Calculated properties

Sr4Sn2Se9 (space group Pbam) | r2SCAN+rVV10 | V/N 27.7 A^3/atom; vs measured: volume = 27.64 Å³/atom (293 K, diffraction)